First-principles data

According to LDA, Ga3Al3N4P2 (P3m1) (remark: doubtful: it includes the strain energy of another functional's geometry) has a formation energy of -0.74 eV per atom.
At the PBEsol level, In4Se3S2 (No. 12) shows a formation energy of -0.51 eV per atom.
According to r2SCAN, LuCs3F6 (No. 225) has a formation energy of -3.54 eV per atom.
According to vdW-DF2, BeHg3CdTe5 (No. 160) has a formation energy of -0.08 eV per atom.
At the PBEsol level, CuW2Ta (No. 225) shows a formation energy of 0.44 eV per atom.
According to PBEsol, LaPd6Pb (P4/mmm) has a formation energy of -0.52 eV per atom.
According to PET-OMat-S (machine-learned potential), MnMo2Al (No. 216) (remark: not the ground state) has a formation energy of -0.05 eV per atom.
According to r2SCAN, Sn2Ge5Si (No. 25) has a formation energy of 0.07 eV per atom.
According to PET-OMAD-S (machine-learned potential), SnRuLa3 (No. 221) has a formation energy of -0.42 eV per atom.
At the LDA level, AlGa2N3 (No. 8) (ordered Cm structure with 39% unlike-atom pairs) shows a formation energy of -1.13 eV per atom.
Measurements on BiTe (P-3m1) find a formation enthalpy of -34 kJ/mol (298 K, EMF of concentration cells). At the r2SCAN level, bismuth monotelluride (BiTe) (No. 225) shows a formation energy of -0.05 eV per atom.
Experimentally, GaTi2 (P63/mmc) has a formation enthalpy of -117 kJ/mol (powder, 298 K, direct synthesis calorimetry). At the PBEsol level, GaTi2 (No. 63) shows a formation energy of -0.39 eV per atom.
According to TPSS, IrRuNb2O8 (No. 44) (remark: doubtful: it includes the strain energy of another functional's geometry) has a formation energy of -1.83 eV per atom.
At the rev-vdW-DF2 level, HfSnSSe3 (No. 6) shows a formation energy of -0.88 eV per atom.
According to MACE-MPA-0 (machine-learned potential), LiTbS2 (No. 166) has a formation energy of -1.86 eV per atom.
At the SevenNet-0 (machine-learned potential) level, Bi3Se3O (P63/m) shows a formation energy of -0.49 eV per atom.